Computed values

Q: What does HSE06@PBE give for tetragonal Zn$_{2}$SSe (P$\bar{4}$m2, No. 115) (uniaxial ε_[100] = -1.5%, ε$_{⊥}$ = 0)?
A: The calculated direct gap E$_{g}$,dir is 2.743 eV.

Task: estimate the revPBE+D3(BJ) result for a 2D sheet of Bi$_{2}$S$_{3}$.
Answer: calculated direct gap E$_{g}$,dir 1.509 eV

Q: What does HSE06@PBE give for WMoSe3Te (P3m1) (-3% uniaxial strain along [1-100])?
A: The calculated direct gap E$_{g}$,dir is 1.417 eV.

When GaP (F-43m) is measured, the smallest direct gap is 2.78 eV (E0 end point of the alloy series).
Q: What does PBE give for zinc-blende GaP (F$\bar{4}$3m, No. 216)?
A: The calculated direct gap E$_{g}$,dir is 1.596 eV.

In the lab, SiO2 (P42/mnm) shows an optical gap of 8.75 eV (single crystal, 290 K, optical absorption threshold).
Q: What does HSE06@PBE give for SiO2 (P213)?
A: The calculated direct gap E$_{g}$,dir is 7.483 eV.

Q: What does PBE give for rhombohedral CdZnTe$_{2}$ (R3m, No. 160) (under biaxial strain of -1% in the (0001) plane)?
A: The calculated direct gap E$_{g}$,dir is 0.623 eV.

Task: estimate the PBE0 result for hexagonal HfSiC$_{2}$ (P6$_{3}$mc, No. 186).
Answer: calculated direct gap E$_{g}$,dir 2.611 eV

Q: What does HSE06@PBE give for a sheet of ZrSSe (+1.6% biaxial strain in its plane)?
A: The calculated direct gap E$_{g}$,dir is 2.369 eV.

In experiments on HfSe2 (P-3m1), the smallest direct gap is 2.02 eV (1T, reflectivity).
Task: estimate the vdW-DF2 result for CdI2-type HfSe$_{2}$.
Answer: calculated direct gap E$_{g}$,dir 1.394 eV

Task: estimate the PBE+D3(BJ) result for trigonal LiScS$_{2}$ (P3m1, No. 156).
Answer: calculated direct gap E$_{g}$,dir 1.475 eV

Task: estimate the PBE0@PBE result for trigonal Na$_{2}$SO (P31m, No. 157) (under biaxial strain of +2% in the (0001) plane).
Answer: calculated direct gap E$_{g}$,dir 3.670 eV

Task: estimate the SCAN result for trigonal CsInMo$_{2}$O$_{8}$ (P$\bar{3}$m1, No. 164).
Answer: calculated direct gap E$_{g}$,dir 4.620 eV

Task: estimate the PBE0@PBE result for tetragonal K$_{3}$NbO$_{8}$ (I$\bar{4}$2m, No. 121) (+3.6% (100) biaxial strain, out-of-plane dimension fixed).
Answer: calculated direct gap E$_{g}$,dir 5.994 eV

When AgCl (Fm-3m) is measured, the smallest direct gap is 5.1 eV (roughly, at an unstated temperature, from the absorption edge).
Q: What does LDA give for AgCl (I41/amd)?
A: The calculated direct gap E$_{g}$,dir is 2.025 eV.

Task: estimate the HSE03 result for a 2D sheet of PbHgSe$_{2}$ (both in-plane lattice constants changed by +0.75%).
Answer: calculated direct gap E$_{g}$,dir 0.835 eV

Measurements on unstrained AlN (wurtzite, P63mc) find a band gap of 6.2 eV (298 K).
Q: What does HSE06@PBE give for wurtzite AlN (under biaxial strain of -0.75% in the (0001) plane)?
A: The calculated direct gap E$_{g}$,dir is 5.553 eV.

In the lab, unstrained PbTe (rocksalt, Fm-3m) shows a smallest direct gap of 0.32 eV (300 K).
Task: estimate the PBE0 result for rock-salt PbTe (Fm-3m) (+2.4% uniaxial strain along [001]).
Answer: calculated direct gap E$_{g}$,dir 1.719 eV

Task: estimate the HSEsol result for BaB2ZrO6 (R-3).
Answer: calculated direct gap E$_{g}$,dir 6.111 eV

In the lab, BN (hexagonal layered, P63/mmc) shows a smallest direct gap of 6.36 eV (film, 300 K, photocurrent excitation spectroscopy).
Q: What does HSE06 give for rock-salt BN?
A: The calculated direct gap E$_{g}$,dir is 7.312 eV.

When In0.75Ga0.25P (P63mc) is measured, the band gap is 1.6 eV (nanostructure, 10 K, photoluminescence assigned to band-to-band emission).
Task: estimate the PBE0 result for monoclinic GaIn$_{3}$P$_{4}$ (Cm, No. 8).
Answer: calculated direct gap E$_{g}$,dir 2.152 eV

Experiment gives Cd0.5Zn0.5S0.5Se0.5 (wurtzite, P63mc) a band gap of 2.43 eV (film, 300 K, optical transmission).
Task: estimate the HSE06@PBE result for trigonal CdZnSSe (P3m1, No. 156) (-1.2% axial strain in the [0001] direction).
Answer: calculated direct gap E$_{g}$,dir 2.351 eV

Task: estimate the PBEsol result for SrBiO2I (Cmcm) (-1% uniaxial strain along [100]).
Answer: calculated direct gap E$_{g}$,dir 3.254 eV

Experiment gives ScCuO2 (3-layer polytype, R-3m) at ambient pressure an optical gap of 3.88 eV (powder, UV-vis absorption spectra).
Q: What does r2SCANh give for delafossite ScCuO$_{2}$ (R$\bar{3}$m, No. 166) (at 1.5 GPa)?
A: The calculated direct gap E$_{g}$,dir is 3.321 eV.

Q: What does HSEsol give for monoclinic Sc$_{3}$In$_{2}$Al$_{3}$N$_{8}$ (C2/m, No. 12) (C2/m-ordered, unlike-pair fraction 67%)?
A: The calculated direct gap E$_{g}$,dir is 2.821 eV.